Computed values

We ran B3LYP on β-NbPt$_{3}$ and found that its mean atomic volume is 16.2 A^3/atom. Experimentally, it has a volume of 15.35 Å³/atom (diffraction).